DFT results

Within PET-OMat-S (machine-learned potential), Au2InBS4 (space group I-4) is found to have a volume of 20.3 Å³ per atom.
hexagonal CeCuGe (space group P63/mmc, hexagonal) was studied in GGA-PBEsol, where its spin polarisation near the Fermi level equals 74.38 % and its largest spin moment on one atom equals 0.682 μB. In experiments on it, the ordered moment is 1.11 μB (for Ce, 1.5 K, neutron powder diffraction).
Within PET-OMAD-S (machine-learned potential), monoclinic NbCdI4 (space group C2/m, monoclinic) (remark: doubtful: it includes the strain energy of another functional's geometry) is found to have a formation energy of -0.48 eV per atom.
rhombohedral Au2AgSi (space group R-3m, rhombohedral) was studied in GGA-PBEsol, where its resistivity times mean free path, ρλ (mean over directions) equals 9.985 10⁻¹⁶ Ω m², its resistivity times mean free path, ρλ (in the basal plane) equals 9.689 10⁻¹⁶ Ω m², its resistivity times mean free path, ρλ (along c) equals 10.64 10⁻¹⁶ Ω m², its Poisson's ratio (Hill average) equals 0.417, its longitudinal speed of sound in a polycrystal equals 3.457 km/s and its transverse speed of sound in a polycrystal equals 1.305 km/s.
trigonal In2ZrF6 (space group P-3m1, trigonal) was studied in r²SCAN+rVV10 (remark: doubtful), where its lattice constant c equals 4.894 Å.
tetragonal Nb2Zn (space group I4/mcm, tetragonal) was studied in GGA-PBEsol (remark: without LO-TO splitting), where its highest zone-center phonon equals 288 cm⁻¹.
rhombohedral CdGaAsS (space group R3m, rhombohedral) was studied in PET-OMAD-S+D3(BJ) (machine-learned potential), where its lowest optical phonon at the zone centre (negative if imaginary) equals 44.17 cm⁻¹.
monoclinic SnGe3Se3Te (space group Pm, monoclinic) (-2.4% (001) biaxial strain) was studied in r²SCAN+rVV10 (remark: without LO-TO splitting), where its highest zone-center phonon equals 224 cm⁻¹.
Within MACE-MPA-0 (machine-learned potential), orthorhombic Sn2Pb3Si3 (space group Amm2, orthorhombic) is found to have a volume of 31.4 Å³ per atom.
Ta3W2Mo (space group P4/mmm) was studied in EAM (force field), where its shear modulus (Hill average) equals 97.45 GPa, its Young's modulus (Hill average) equals 256.7 GPa, its elastic constant C11 equals 338.0 GPa, its elastic constant C12 equals 180.8 GPa, its elastic constant C13 equals 181.4 GPa and its elastic constant C33 equals 339.2 GPa.
tetragonal Os4Al3Si (space group P4/mmm, tetragonal) (lattice fixed to that of Fe4Al3Si) was studied in PBEsol+SOC, where its density of states within about 0.2 eV of the Fermi level equals 0.419 states/eV per atom.
Within HSE06, tetragonal Sr2FeO2F2 (space group I4/mmm, tetragonal) (uniaxial strain ∥ [110]: -1.2%) is found to have a largest spin moment on one atom of 3.564 μB, an energy relative to the unstrained cell of 1.380 meV/atom and a uniaxial stress, positive in tension of -2.470 GPa.
Within revTPSS, TiV2MoO6 (space group R3) (remark: doubtful: it includes the strain energy of another functional's geometry) is found to have a formation energy of -2.27 eV per atom.
monoclinic Cs2Na3AgF6 (space group C2, monoclinic) was studied in GGA-PBEsol, where its static dielectric constant equals 7.8.
Within GGA-PBEsol, orthorhombic V5Ir (space group Cmmm, orthorhombic) is found to have a phonon-limited resistivity at 300 K of 12.9 μΩ cm.
monoclinic SbAsV2O8 (space group P2, monoclinic) was studied in HSE06, where its calculated band gap equals 3.41 eV.
NaLiPdF6 (space group P312) was studied in GGA-PBEsol, where its formation energy equals -2.08 eV per atom.
Within r²SCAN, orthorhombic Pt6ZnGa (space group Cmmm, orthorhombic) is found to have a density of states within about 0.4 eV of the Fermi level of 0.893 states/eV per atom and a highest zone-centre vibration of the computed cell of 192.4 cm⁻¹.
Within PET-OMAD-S (machine-learned potential), rock-salt MgSe (space group Fm-3m, cubic) (remark: without LO-TO splitting) is found to have a highest zone-center phonon of 188 cm⁻¹.
Sc3PtNi2 (space group P4/mmm) was studied in r²SCAN, where its formation energy equals -0.76 eV per atom.
Within MS0, rhombohedral CsRb2Au3P2 (space group R-3m, rhombohedral) is found to have a volume of 30.3 Å³ per atom.
tetragonal CuAl2PSe2 (space group I-4m2, tetragonal) was studied in optB86b-vdW (remark: doubtful: it includes the strain energy of another functional's geometry), where its formation energy equals -0.63 eV per atom.
Hg5S4Te (space group R3m) was studied in Stillinger-Weber (force field), where its elastic constant C44 equals 19.07 GPa, its Poisson's ratio (Hill average) equals 0.353, its longitudinal speed of sound in a polycrystal equals 3.356 km/s, its transverse speed of sound in a polycrystal equals 1.599 km/s and its elastic Debye temperature equals 179.5 K.
Within r²SCAN, orthorhombic HfV2TaC4 (space group Pmm2, orthorhombic) is found to have a volume of 10.4 Å³ per atom.